Computed values

Within PET-OMAD-S (machine-learned potential), 15R-ZnS (R3m) (-3% biaxial strain in the (0001) plane) is found to have a volume of 18.4 Å³/atom. Experiment gives unstrained ZnS (15-layer polytype, R3m) a volume of 19.85 Å³/atom (diffraction).
MnCrSe2 (P-3m1, No. 164) was studied in LDA (remark: not the ground state; doubtful: the cell isn't fully relaxed), where its volume equals 14.2 Å³/atom.
Sr2InSbN4 (C2/m) was studied in PBE, where its volume equals 14.9 Å³/atom.
Cu2SbBi (P-6m2) was studied in PET-OMat-S (machine-learned potential), where its volume equals 20.8 Å³/atom.
MoHfN2 (P-6, No. 174) (+2% uniaxial strain parallel to [0001]) was studied in PBE, where its volume equals 11.9 Å³/atom.
Within SevenNet-l3i5 (machine-learned potential), Zn3Sb2 (trizinc diantimonide) (Pn-3m, No. 224) is found to have a volume of 25.5 Å³/atom.
VHf7Si8 (Pmmm) was studied in PET-OMAD-S (machine-learned potential), where its volume equals 16.7 Å³/atom.
Within rev-vdW-DF2, AlB2As3 (Cmcm, No. 63) is found to have a volume of 20.3 Å³/atom.
Within PBE, VTaO5 (I4mm, No. 107) (pressurized to 2 GPa) is found to have a volume of 17.0 Å³/atom. As measured, VTaO5 (Pnma) at ambient pressure has a volume of 16.19 Å³/atom (diffraction).
Cd2SeTe (R3m) was studied in PBEsol, where its volume equals 31.2 Å³/atom.
Within LDA, InAgBr4 (P3m1, No. 156) is found to have a volume of 25.4 Å³/atom.
Within MACE-MPA-0 (machine-learned potential), Sc2GeHfO7 (Cm, No. 8) is found to have a volume of 13.9 Å³/atom.
VGaC2 (P3m1, No. 156) ((0001) biaxial strain, ε = +2%) was studied in PET-OMAD-S (machine-learned potential), where its volume equals 12.1 Å³/atom.
Ni2Pt3Fe (Pmmm, No. 47) was studied in EAM (force field), where its volume equals 12.7 Å³/atom.
Within PBEsol, Cs2LiSbI6 (Fm-3m) is found to have a volume of 40.9 Å³/atom.
Within PBE, In4N3As (Amm2, No. 38) ((010) biaxial strain, ε = -1%) is found to have a volume of 18.9 Å³/atom.